Compound  Symmetry  Case  Method  Remark  Result  experiment
AlZr  P4/nmm, tetragonal  on the lattice of MgZr  DFT-r2SCAN  doubtful: two programs disagree under PBEsol  average of the 12 shortest interatomic distances from the Al site 3.028 Å  -
VWN  P31m  -  DFT-r2SCAN  -  mass per unit volume 12.15 g/cm³; average nearest-neighbor distance 2.007 Å; unit-cell edge length a 5.017 Å; length of lattice vector c 4.678 Å; average of the 3 shortest interatomic distances from the V site 1.992 Å  -
HfSnSe2Te2  P-3m1, trigonal  -  rVV10  -  average volume per atom 29.2 A^3/atom  -
WFeCoSi  F-43m, cubic  -  BEEF-vdW  without LO-TO splitting  highest phonon wavenumber at q = 0 (without LO–TO splitting) 288 1/cm  -
Ba2AuCu  P4/mmm, tetragonal  -  DFT-r2SCAN  -  E_f -0.32 eV/atom  -
Al6Pb5  R-3c, rhombohedral  -  DFT-r2SCAN  -  mass per unit volume 6.683 g/cm³; average nearest-neighbor distance 2.777 Å; unit-cell edge length a 12.65 Å; length of lattice vector c 12.89 Å; mean first-shell distance at the Pb site 2.875 Å  -
TaTiN2  Pmn21, orthorhombic  -  DFT-r2SCAN  -  average DOS within approximately ±0.2 eV of the Fermi level 0.468 states/eV per atom  -
α-cristobalite SiO2  P41212  +1% biaxial strain in the (100) plane  DFT-PBEsol  without LO-TO splitting  highest phonon wavenumber at q = 0 (without LO–TO splitting) 1193 1/cm  unstrained SiO2 (P41212): highest zone-centre phonon 1196 cm⁻¹ (powder, infrared spectroscopy)
Cs2ZnF5  P4/mmm  -  DFT-r2SCAN  -  average DOS within approximately ±0.4 eV of the Fermi level 0.508 states/eV per atom  -
AgCu  Pm-3m, cubic  on the lattice of PdCu  DFT-PBEsol  -  average DOS within approximately ±0.2 eV of the Fermi level 0.269 states/eV per atom; Fermi velocity averaged over the Fermi surface 13.02 10⁵ m/s; directionally averaged bare plasma frequency 9.399 eV; directionally averaged resistivity–mean free path product 7.015 10⁻¹⁶ Ω m²  -
Rb2H2SSe  Pm, monoclinic  -  WC  -  orientationally averaged effective hole mass (harmonic average) 0.947 m0  -
CsLuO2  P63/mmc, hexagonal  -  DFT-HSE06  -  calculated E_gap 4.00 eV  -